Calculated properties

formula  symmetry  case  expt.  theory  remark  result
InSnF5  Immm  -  -  r²SCAN  -  mass per unit volume 3.798 g/cm^3; mean nearest-neighbour distance 2.056 angstrom; a 4.121 angstrom; cell parameter along the b axis 7.670 angstrom; cell length c 9.089 angstrom; average distance from the Sn site to its 6 nearest neighbors 1.985 angstrom
Ga4NiMn3Lu2  C222, No. 21  -  -  DFT-LDA  not the ground state  total magnetic moment per atom 0.67 μB/atom
wurtzite CdSe  P63mc  +1% biaxial strain in the (10-10) plane, other dimensions held  unstrained CdSe (P63mc): band gap 1.74 eV (300 K)  r2SCAN0  -  calculated minimum vertical band gap 2.406 eV
LiTiRhGe  F-43m  -  -  GGA-PBEsol  -  atomic volume 13.4 Å3/atom
Mo3RuCN  Imm2, No. 44  -  -  HSE  -  mean density of states in a window of roughly ±0.2 eV centred on E_F 0.329 states/eV per atom
Sn2CdMgP2As2  P1, No. 1  uniaxial ε_[100] = +3%, ε_⊥ = 0  -  DFT-LDA  doubtful: the gap is so narrow that the bands may be crossed or inverted  calculated band gap E_g 0.13 eV
SnHfSe2Te2  P3m1, No. 156  -  -  vdW-DF3-opt2  -  formation energy -0.65 eV/atom
spinel In2CdO4  -  -  -  r2SCAN+D3(BJ)  without LO-TO splitting  maximum zone-center phonon frequency (no LO-TO splitting) 609 cm⁻¹
ZrTe2  R-3m, No. 166  +1% (0001) biaxial strain  -  BEEF-vdW  -  mean density of states in a window of roughly ±0.2 eV centred on E_F 0.279 states/eV per atom; average Fermi velocity 3.958 10⁵ m/s; strain energy E_s 0.946 meV atom⁻¹; mean biaxial stress (tension positive) 0.603 GPa
Li3Cs2At5  C2/m, No. 12  +2.4% (100) biaxial strain  -  GGA-PBEsol  without LO-TO splitting  maximum zone-center phonon frequency (no LO-TO splitting) 287 cm⁻¹
Cd2RuTi3  P4/mmm, No. 123  -  -  r²SCAN  -  formation energy -0.25 eV/atom
HfKF5  Immm, No. 71  -  -  BLYP+U  doubtful  m_e* 2.75 m_e
Ti3WAl4  C2/m  -  -  DFT-LDA  -  formation energy -0.33 eV/atom
AlW6Si  Pm-3, No. 200  -  -  r²SCAN  -  mean density of states in a window of roughly ±0.2 eV centred on E_F 0.422 states/eV per atom
beta-Si3N4  -  -2.25% [11-20] uniaxial strain  unstrained Si3N4 (P63/m): highest zone-centre phonon 1047 cm⁻¹ (Raman)  GGA-PBEsol  without LO-TO splitting  maximum zone-center phonon frequency (no LO-TO splitting) 1050 cm⁻¹
MoCuO4-III  P-1, No. 2  biaxially strained by -4.5% in the (010) plane, cell otherwise fixed  -  HSE12  not the ground state  max. atomic spin moment m_s 0.791 Bohr magnetons; strain energy E_s 44.49 meV atom⁻¹; mean biaxial stress (tension positive) -15.58 GPa